DFT results

Compound & Space group & Method & V/N [Å³ per atom] & measured \\
\hline
MnFe$_2$Si & #225 & optB86b-vdW & 10.7 & volume 10.92 Å³/atom (diffraction) \\